Calculations on orthorhombic TmAg4Zn intermetallic (space group Cmc2_1) with DFT (PBEsol) yield an atomic volume of 17.8 Å3/atom.
Calculations on rhombohedral ferric fluoride (space group R-3c) with DFT (r2SCAN) yield an atomic volume of 12.8 Å3/atom. In the lab, it shows a volume of 12.98 Å³/atom (diffraction).